Calculated properties

Q: What does HSE06@PBE give for HfZrSSe₃ [Pm]?
A: The calculated Eg (direct) is 1.312 eV.

Q: What does DFT (PBE) give for Mg₂C₂O₃S₃ [C2]?
A: The lattice parameter a is 8.144 angstrom, the lattice parameter b is 7.821 angstrom and the c lattice constant is 5.865 angstrom.

Q: What does DFT-LDA give for a nanosheet of SnPtS₄ [C2/m] (1L)?
A: The harmonic average of the effective mass of holes over crystal directions is 0.452 m_e.

Q: What does PBE+D3 give for MgZn₂Cd₃O₆ [Cm]?
A: The electron band mass is 0.10 m_e.

Q: What does r2SCAN meta-GGA give for a (010) slab of S-phase MgCuAl₂ (4.6 Å thick film) (remark: doubtful)?
A: The electronic DOS in a window of about ±0.2 eV centered on the Fermi energy is 0.402 states/eV per atom.

Task: estimate the DFT (PBE) result for ScGa₂AlN₄ [P3m1].
Answer: calculated largest Eg near the Fermi energy 2.373 eV and calculated energy gap between occupied and unoccupied states 2.373 eV

Q: What does HSE06@PBE give for a nanosheet of gamma-gallium selenide (2-layer slab)?
A: The calculated Eg (direct) is 2.253 eV.
In the lab, GaSe (R3m) shows a band gap of 2.3 eV (film, doped, 3 layers, 77 K, Scanning tunnelling spectroscopy).

Q: What does LAK give for a (112̄0) slab of bismuth antimonide (BiSb) [R3m] (11.2 Å thick film) (remark: doubtful: it includes the strain energy of another functional's geometry)?
A: The surface energy γ is 0.37 J/m^2.

Task: estimate the DFT-LDA result for a (101̄0) slab of NiFe [R3̄m] (4.4 Å thick film).
Answer: electronic DOS in a window of about ±0.2 eV centered on the Fermi energy 1.206 states/eV per atom, spin polarization P close to the Fermi level -72.64 % and highest spin moment of any atom 2.942 Bohr magnetons

Q: What does DFT (PBEsol) give for a (100) slab of LaSbTe [P4/nmm] (10.9 Å thick film)?
A: The mean NN distance is 3.103 angstrom, the z_max − z_min of the slab's atomic positions is 8.961 angstrom and the shortest nearest-neighbor distance is 2.995 angstrom.

Q: What does DFT (PBEsol) give for a substitutional lithium impurity at the magnesium site (Li_{Mg}) (7-fold site) in anti-La2O3-type Mg₃Sb₂ (1 out of 27)?
A: The substitution energy is 0.04 eV.

Q: What does DFT (PBEsol) give for a (010) slab of PbBi [P2₁/m] (9.0 Å thick film)?
A: The surface energy γ is 0.39 J/m^2.